DFT results

| Formula | Space group | System | measured | Functional | Remark | Result |
|---|---|---|---|---|---|---|
| Zr3Ag | Pm-3m | -1% (001) biaxial strain | - | AM05 | - | calculated band gap 0.00 eV |
| ordered Zn0.5Cd0.5Sn2O3 | Cm | +1.5% equibiaxial strain in (010), other strain components zero | - | PBE | doubtful | hole mass (harmonic mean over directions) 1.990 m_e |
| hexagonal YAlO3 | P63/mmc | - | - | GW (G0W0@PBE) | - | calculated band gap 5.56 eV |
| Mn2AlB2 MAB phase | - | - | a = 2.922, b = 11.072, c = 2.897 Å (powder XRD, on the paper's own axes) | PBE | - | lattice constant a 2.893 Å; lattice constant b 11.07 Å; lattice constant c 2.830 Å; density 5.807 g/cm³; mean distance to the nearest neighbour 2.007 Å; shortest distance from B to its first shell of neighbours 1.744 Å |
| Sn2InNbO6 | Amm2 | - | - | PBE | - | density 5.917 g/cm³; mean distance to the nearest neighbour 2.010 Å; lattice constant a 8.009 Å; lattice constant b 6.092 Å; lattice constant c 6.226 Å; mean distance from the Sn site to its 3 nearest neighbours 2.259 Å |
| Zr4In2CN | P-3m1 | - | - | PBE | - | density of states within about 0.2 eV of the Fermi level 0.342 states/eV per atom |
| ordered Ge1.5Si1.5N4 | C2 | -3% (001) biaxial strain | - | PBEsol | - | energy relative to the unstrained cell 30.06 meV/atom; mean in-plane stress, positive in tension -15.76 GPa |
| rock-salt GaP | Fm-3m | - | GaP (F-43m): volume = 20.24 Å³/atom (diffraction) | PBE | - | volume 17.1 Å³/atom |
| InGaAlN3 | Imm2 | +3.6% equibiaxial strain in (001), other strain components zero | - | PBE | - | calculated smallest direct gap 0.740 eV |
| ScGaO3 | Pm-3m | - | - | revPBE | - | bulk modulus 99 GPa |
| TiPtS4 | P2/m | - | - | PBE+D3(BJ) | doubtful: the gap is so narrow that the bands may be inverted | mean electron mass 0.38 m_e |
| L10 NiZn | P4/mmm | - | volume = 12.19 Å³/atom (diffraction) | PET-OMAD-S (machine-learned potential) | - | volume 11.5 Å³/atom |
| PbSb2O6 | R-3m | at 4.5 GPa | - | r2SCAN | - | hole mass (harmonic mean over directions) 3.543 m_e |
| TaVMoC2 | R3m | - | - | PET-OMAD-S (machine-learned potential) | without LO-TO splitting | top optical phonon 682 cm-1 |
| ordered PbZr0.5Hf0.5O3 | P4mm | - | - | PBE | without LO-TO splitting | top optical phonon 756 cm-1 |
| AuSn2 | I4/mmm | -2.4% (001) biaxial strain | - | PBE | doubtful: the k-mesh, or the interpolation on it, may be too coarse | density of states within about 0.2 eV of the Fermi level 0.359 states/eV per atom; mean Fermi velocity 9.318 10⁵ m/s |
| KNa2AgO2 | I4mm | - | - | PBEsol | without LO-TO splitting | top optical phonon 533 cm-1 |
| GeSi8C | Imm2 | - | - | PET-OMAD-S (machine-learned potential) | - | volume 18.0 Å³/atom |
| TiCoCu2 | Pmmm | - | - | PBE | doubtful: the average over energy may be far from the value at the Fermi level itself, and can even change the other way | density of states within about 0.2 eV of the Fermi level 0.616 states/eV per atom |
| SiO2 | Ama2 | - | - | PBEsol | - | hole mass (harmonic mean over directions) 4.105 m_e |
| Tb2Cr3Ru | Ama2 | - | - | PBE | - | volume 17.8 Å³/atom |
| LiNiO2 | P4/mmm | +1.5% (110) biaxial strain | - | SevenNet-0 (machine-learned potential) | - | energy relative to the unstrained cell 3.063 meV/atom; mean in-plane stress, positive in tension 3.839 GPa |
| ordered Mg0.5Zn0.5O | Cm | ordered, space group Cm | - | LDA | - | volume 11.6 Å³/atom |
| CdLaYO4 | I4mm | - | - | r2SCAN | doubtful: it includes the strain energy of another functional's geometry | energy of formation -2.67 eV/atom |
| rock-salt GeC | Fm-3m | - | - | r2SCAN+D3(BJ) | - | volume 10.1 Å³/atom |
| AuAgI2 | R3m | - | - | HSE06 | - | calculated band gap 1.31 eV |
| Rb5Sr2Bi3 | I4/mmm | - | - | r2SCAN | - | calculated band gap 0.24 eV |
| ordered Hf0.5Ti0.5N | P4/mmm | - | - | PBEsol | - | bulk modulus 285 GPa |
| Cu2CdZn2O5 | R3m | - | - | LDA | doubtful: it includes the strain energy of another functional's geometry | energy of formation -1.02 eV/atom |
| ordered Na0.5Li0.5Ta0.5Nb0.5O3 | C2 | - | - | HSE06@PBE | - | calculated band gap 5.83 eV |
| fluorite-type SnO2 | - | - | SnO2 (cassiterite, P42/mnm): formation enthalpy = -581 kJ/mol (298 K) | PBE | - | energy of formation -1.39 eV/atom |
| AgSbO3 | R-3c | - | AgSbO3 (Fd-3m): volume = 13.44 Å³/atom (298 K, diffraction) | r2SCAN | - | volume 11.9 Å³/atom |